According to PET-OMat-S (machine-learned potential), Al₂PN (space group P4/mmm) has a volume of 13 Å³ per atom.

At the MS2 level, Sc₂RuNi (space group Fm-3m) shows a volume of 16 Å³ per atom.

At the r²SCAN+SOC level, LaPdSi (space group I4₁md) (+2.25% uniaxial deformation along [110]) shows a volume of 23 Å³ per atom.

According to DFT-r2SCAN, MgLaCu₂ (space group Fm-3m) has a volume of 20 Å³ per atom.

At the rVV10 level, VSn₂S₃Se₃ (space group R3) ((0001) plane strained biaxially by +2.4%) shows a volume of 24 Å³ per atom.

At the DFT-PBEsol level, MnNi₇ (space group Fm-3m) shows a volume of 11 Å³ per atom.

At the DFT-r2SCAN level, WAlS4 (space group C2/m) shows a volume of 19 Å³ per atom.

At the DFT-HSE06 level, CsNbCl₆ (space group R-3) (remark: doubtful: two programs disagree under PBEsol) shows a volume of 33 Å³ per atom.

At the Stillinger-Weber (force field) level, Zn₂STe (space group P-4m2) (-0.8% uniaxial deformation along [001]) shows a volume of 24 Å³ per atom.

According to DFT-PBEsol, Zn₂SSe (space group I-42d) ((110) plane strained biaxially by -1%) has a volume of 20 Å³ per atom.

According to DFT-r2SCAN, BaLi₂Te₂ (space group I4/mmm) has a volume of 29 Å³ per atom.

At the PET-OMAD-S (machine-learned potential) level, In₂GaBSb₄ (space group Pmm2) shows a volume of 28 Å³ per atom.

According to DFT-PBEsol, MoTe₂ (space group Pnnm) has a volume of 23 Å³ per atom. When MoTe2 (P63/mmc) is measured, the volume is 24.96 Å³/atom (diffraction).

According to DFT (LDA), CuZnInSe3 (space group Cm) has a volume of 23 Å³ per atom.

According to r²SCAN+SOC, Hf₇TiN₄ (space group Imm2) has a volume of 15 Å³ per atom.

According to r²SCAN+D4, CsKCd₂Cl₄Br₂ (space group I4/mmm) has a volume of 30 Å³ per atom.

According to DFT-PBEsol, TiW₂NbC₄ (space group Pmm2) has a volume of 10 Å³ per atom.

At the N12 level, CaAgAsO₄ (space group Cmcm) shows a volume of 14 Å³ per atom.

At the PET-OMat-S (machine-learned potential) level, KNa₂Sb (space group Fm-3m) shows a volume of 30 Å³ per atom.

At the DFT-r2SCAN level, PbZn₃SSe₃ (space group P3m1) shows a volume of 25 Å³ per atom.

According to MS2, GeNi₃Si₂ (space group P4mm) has a volume of 12 Å³ per atom.

According to DFT-HSE06, Ca2Cu2PAs (space group P-6m2) has a volume of 19 Å³ per atom.

At the DFT (LDA) level, Cs₃Au₂Br (space group Immm) shows a volume of 42 Å³ per atom.

At the DFT-r2SCAN level, HfZnIn2 (space group P4/mmm) shows a volume of 20 Å³ per atom.